Task: estimate the DFT-r2SCAN result for intermetallic NbW2Mo in No. 216.
Answer: free-carrier plasma frequency 7.00 eV, r.m.s. Fermi speed 8.05 ×10⁵ m/s and ρλ 8.92 ×10⁻¹⁶ Ω m²

Task: estimate the DFT-HSE06 result for rutile platinum dioxide.
Answer: calculated energy band gap 0.65 eV
In the lab, PtO2 (P-3m1) shows a band gap of 1.8 eV (nanostructure, quoted from Jin et al.).

Task: estimate the DFT-HSE06 result for potassium chromium fluoride (KCr3F9) in No. 38.
Answer: maximum absolute site-projected moment within Cr spheres 2.72 Bohr magnetons

Task: estimate the r2SCAN+rVV10 result for strontium palladium antimonide (Sr2Pd2Sb) in No. 15.
Answer: magnitude of the Pd quadrupole coupling constant 250 MHz, highest-frequency Pd NQR line 73.3 MHz, principal component of the electric field gradient at the antimony site 11.8 ×10²¹ V/m², (Vxx − Vyy)/Vzz at the Sb site 0.35, magnitude of the Sb quadrupole coupling constant 155 MHz and highest-frequency Sb NQR line 45.6 MHz

Q: What does DFT-r2SCAN give for intermetallic Y2ScAl2 in No. 127?
A: The interband ε2 at 3 eV is 7.3 and the interband ε2 at 5 eV is 8.9.

Q: What does r2SCAN+rVV10 give for Rb2PuZrSe4 in P2/m?
A: The Zr–Se nearest-neighbor distance is 2.76 Å, the Pu–Se nearest-neighbor distance is 2.92 Å and the Rb–Se nearest-neighbor distance is 3.32 Å.

Q: What does r2SCAN+U give for Cr2O12P3Te in No. 9?
A: The depth of the other spin channel's band edge below the valence band maximum is 0.71 eV and the fully spin-polarised energy range at the bottom of the conduction band is 0.06 eV.

Task: estimate the DFT-r2SCAN result for intermetallic Ba8IrAgAu2 in No. 10.
Answer: avg. Bader vol. (Ba) 44.2 Å^3, avg. Bader vol. (Ir) 50.2 Å^3, avg. Bader vol. (Ag) 56.5 Å^3 and avg. Bader vol. (Au) 55.7 Å^3

Q: What does r2SCAN+rVV10 give for C14H15BrO3 in P21?
A: The V/N is 9.5 Å^3/atom.

Q: What does DFT-r2SCAN give for intermetallic Ba6Ag2In in No. 71 (remark: metallic, and in good metals electrons carry most of the heat)?
A: The Pugh's ratio B/G is 1.66, the longitudinal speed of sound is 2.41 km/s, the transverse sound velocity is 1.39 km/s, the average elastic wave velocity vm is 1.54 km/s, the Debye temp. is 130 K and the κ_min is 0.23 W/(m K).

Task: estimate the DFT-r2SCAN result for zirconium gold nitride (Zr2AuN) in No. 63.
Answer: Fermi-level density of states g(EF) in the presence of SOC 0.25 per eV per atom

Q: What does DFT-r2SCAN give for intermetallic Mg3Zn2Ga2 in No. 71?
A: The hyperbolic bandwidth is 0.28 eV and the mean ε2 over 800–2500 nm (interband only, no Drude term) is 23.